Calculated properties

B3LYP run on h-scandium nitride finished: calculated band gap = 1.93 eV [lab value: ScN (Fm-3m): band gap 0.9 eV]
LDA run on germanium difluoride (space group P212121), under biaxial strain of -4.5% in the (100) plane finished: cell volume per atom = 14.2 Å^3/atom [lab value: unstrained GeF2 (P212121): volume 16.73 Å³/atom (diffraction)]
PBEsol run on Cd5S4Se (space group Cm) finished: calculated band gap = 0.84 eV
PBE run on MgCd5S3Se3 (space group P3m1) finished: formation energy from the elements = -0.73 eV atom⁻¹
PBE+D3(BJ) run on AlBN2 (space group P3m1) finished: electronic DOS in a window of about ±0.4 eV centered on the Fermi energy = 0.235 states/eV per atom
r2SCAN run on Sn5Ge4Si (space group Cm), under uniaxial strain of +1% in the [010] direction finished: longest Sn–neighbour distance in the first coordination sphere = 2.834 Å, average Poisson strain = -0.218 %
PBE run on Mg2CdFeO4 (space group P4/mmm), pressure: 7.5 GPa finished: electronic DOS in a window of about ±0.2 eV centered on the Fermi energy = 0.375 states/eV per atom, spin polarization around the Fermi energy = -70.32 %, largest single-site spin moment (m_max) = 2.533 μB
rev-vdW-DF2 run on nickel bromide (space group P-3m1), 1T-type starting structure, octahedral coordination finished: largest single-site spin moment (m_max) = 1.346 μB [lab value: NiBr2 (R-3m): ordered moment 2 μB (for Ni)]
HSE06 run on MgSnCSe (space group R3m), under uniaxial strain of -2.4% in the [11-20] direction, other dimensions fixed finished: calculated band gap = 0.18 eV
GFN1-xTB (tight binding) run on Bi3SbTe6 (space group Pm), under biaxial strain of +1.5% in the (001) plane finished: cell volume per atom = 30.6 Å^3/atom
PBEsol run on Ba2CaWO6 (space group Fm-3m), -1.6% biaxial strain in the (001) plane finished: energy relative to the unstrained structure = 7.317 meV/atom, average in-plane normal stress (+ tensile, − compressive) = -4.886 GPa
HSE06 run on WMoTe4 (space group P-6m2), at 2 GPa finished: calculated direct gap Eg,dir = 1.430 eV
PBE run on Pb2HfTiO6 (space group P4/mmm) finished: lowest q = 0 optical phonon frequency ν_opt (minus sign if imaginary) = -232.6 cm-1
PBEsol run on HfGeSi4N8 (space group Pm) finished: lowest q = 0 optical phonon frequency ν_opt (minus sign if imaginary) = 67.67 cm-1, direction-averaged optical dielectric constant = 4.996, long-wavelength index of refraction (isotropic average) = 2.235
LAK run on Hf2ZrTiN4 (space group P2/m) finished: cell volume per atom = 11.5 Å^3/atom
SevenNet-0+D3(BJ) (machine-learned potential) run on Zn5S4Se (space group Imm2) finished: cell volume per atom = 20.1 Å^3/atom
LDA run on Al2NP (space group P3m1), pressure: 15 GPa finished: lowest q = 0 optical phonon frequency ν_opt (minus sign if imaginary) = 131.3 cm-1
PBE run on Sn2Pb7Si (space group R3m) finished: calculated band gap = 0.00 eV
r2SCAN run on CsCl-type thallium iodide (space group Pm-3m) finished: incompressibility = 20 GPa [lab value: TlI (Cmcm): bulk modulus 17.1 GPa]
PBE run on BaSrNCl (space group R3m), fixed BaSrNBr cell finished: lowest q = 0 optical phonon frequency ν_opt (minus sign if imaginary) = 68.26 cm-1
PBEsol+D3(BJ)-ATM run on SiCO4 (space group Cmmm), pressure: 20 GPa finished: cell volume per atom = 6.5 Å^3/atom
MACE-MPA-0+D3(BJ) (machine-learned potential) run on beta-GaAlO3 (space group C2/m), under biaxial strain of +3.6% in the (010) plane, other dimensions fixed finished: lowest q = 0 optical phonon frequency ν_opt (minus sign if imaginary) = 115.0 cm-1
PBE+D3(BJ) run on titanium disulfide (space group P-3m1) finished: electronic DOS in a window of about ±0.2 eV centered on the Fermi energy = 0.181 states/eV per atom, Fermi velocity averaged over the Fermi surface = 3.364 10⁵ m/s, polycrystalline shear modulus in the Voigt-Reuss-Hill approximation = 35.96 GPa, modulus of elasticity (Hill average) = 85.77 GPa, elastic modulus C11 = 147.6 GPa, elastic modulus C12 = 28.51 GPa
PBEsol run on VPdTe2S2 (space group P2/m) finished: electronic DOS in a window of about ±0.2 eV centered on the Fermi energy = 0.614 states/eV per atom